[MACE-MPA-0 (machine-learned potential)] ZrTiS4 in R-3m: energy of formation = -1.15 eV per atom
[AM05] Bi3La5 in P63/mcm, #193 (remark: doubtful): density of states within about 0.4 eV of the Fermi level = 1.034 states/eV per atom
[MACE-MPA-0 (machine-learned potential)] PtS in P42/mmc: energy of formation = -0.43 eV per atom [measured: formation enthalpy = -81.6 kJ/mol, or -0.423 eV/atom (cooperite)]
[r2SCAN] InAlAsBi in P3m1, #156: lowest optical phonon at the zone centre (negative if imaginary) = 31.97 cm⁻¹
[GW (G₀W₀@PBE)] Ga3PAs2 in Imm2, #44: calculated band gap = 1.39 eV
[r2SCAN] monoclinic ZrO2 in P21/c, at 7.5 GPa: enthalpy relative to the P42/nmc structure = -6.060 meV/atom
[rVV10] Mn2Ge2Se2TeS in Pm, #6 (remark: not the ground state): mean distance from the Mn site to its first shell of neighbours = 3.017 Å
[HSEsol] cubic TiPbO3 in Pm-3m, #221: calculated smallest direct gap = 2.721 eV
[PBE] GaScO3 in C2/m, #12: mean electron mass = 0.45 electron masses
[PBEsol] SnTiBa2O6 in Pmm2, #25, uniaxially strained by +0.8% along [001]: calculated band gap = 1.98 eV
[PBEsol] K5RbCl6 in C2/m, #12: shortest distance from Cl to its first shell of neighbours = 3.085 Å, longest distance from Cl to its first shell of neighbours = 3.215 Å
[r2SCAN] Al2O3 in R3m, +1.5% biaxial strain in the (0001) plane: lowest optical phonon at the zone centre (negative if imaginary) = 227.0 cm⁻¹
[PET-OMat-S (machine-learned potential)] Pd2LiAg3H4 in Amm2: volume = 11.3 Å³ per atom
[PBEsol] NiMgCa2O6 in P4/mmm, #123: volume = 10.9 Å³ per atom
[PBEsol] γ-TaNO, uniaxially strained by +0.8% along [100]: volume = 13.5 Å³ per atom [measured: unstrained TaNO (C2/m): volume = 13.51 Å³/atom (diffraction)]
[SevenNet-0 (machine-learned potential)] Bi2Ca2Sr2O in Imm2, #44: shear modulus (Hill average) = 12.77 GPa, Young's modulus (Hill average) = 33.29 GPa
[PBE] Si, 1.5 GPa: volume = 20.0 Å³ per atom [measured: Si (Fd-3m) at ambient pressure: volume = 20.02 Å³/atom (diffraction)]
[PBE] Hf2SiC in P4/mmm: density of states within about 0.2 eV of the Fermi level = 0.162 states/eV per atom, mean Fermi velocity = 4.676 10⁵ m/s, shear modulus (Hill average) = 95.83 GPa, Young's modulus (Hill average) = 238.2 GPa, elastic constant C11 = 284.2 GPa, elastic constant C12 = 126.6 GPa
[PBE] CoFeSr2O6 in P4/mmm, #123: net moment = 0.59 μB per atom [measured: SrFe0.5Co0.5O3 (alloy, Pm-3m): saturation moment per atom = 0.6 μB]
[PW91] Sn2Ge3SiN8 in Cm, #8, uniaxially strained by +2.4% along [001]: hole mass (harmonic mean over directions) = 0.840 m_e
[PBE] Bi2AlPbLi in Pmmm, #47: density of states within about 0.2 eV of the Fermi level = 0.516 states/eV per atom
[PBEsol] AuSbMo2O8 in P2, #3: volume = 13.0 Å³ per atom
[PW91] Li2YB2C in I4/mmm, #139: volume = 12.9 Å³ per atom
[PBEsol] AlNi3 in Pm-3m, #221, fixed Ni3Sb cell: net moment = 0.18 μB per atom [measured: unstrained AlNi3 (Pm-3m): net moment = 0.0563 μB/atom (at a low temperature)]
[PBE] MnV3P3 in C2/m, #12: largest spin moment on one atom = 1.160 μB
[PBE+D3(BJ)] SnTe2 in P-3m1, #164, fixed PtTe2 cell: mean distance to the nearest neighbour = 2.837 Å, mean distance from the Sn site to its 6 nearest neighbours = 2.837 Å
[r2SCAN] Pb2Pt in I4/mcm, #140: volume = 23.8 Å³ per atom
[LDA] SnGe2 in P3m1, #156: volume = 25.5 Å³ per atom
[PBEsol] Zr3Ti4N7 in Immm, -3% biaxial strain in the (100) plane: density of states within about 0.4 eV of the Fermi level = 0.370 states/eV per atom
[MACE-MPA-0 (machine-learned potential)] ScAl2GaO6 in R3: energy of formation = -2.97 eV per atom
[PBE] MnS2 in Pnnm: volume = 14.2 Å³ per atom [measured: MnS2 (Pa-3): volume = 18.76 Å³/atom (diffraction)]
[PBE] ZrTi6N7 in R-3m, +0.75% uniaxial strain along [1-100]: density of states within about 0.4 eV of the Fermi level = 0.421 states/eV per atom, energy relative to the unstrained cell = 0.658 meV/atom, uniaxial stress, positive in tension = 2.965 GPa